r²SCAN+D3(BJ) gives SbNS2Cl6 (space group Immm) a calculated smallest direct gap of 1.877 eV.
evGW@r²SCAN gives SbSO3F (space group P2_1/m) a calculated smallest direct gap of 6.654 eV.
DFT (PBEsol) gives In5Al2P4As3 (space group R3m) (+0.8% biaxial strain parallel to (0001)) a calculated smallest direct gap of 0.462 eV.
mTASK gives CaIn2O4 (space group Cmcm) (+1.5% biaxial strain parallel to (100)) a calculated smallest direct gap of 3.274 eV. As measured, unstrained CaIn2O4 (orthorhombic, Pnma) has a band gap of 3.88 eV (powder, diffuse reflectance).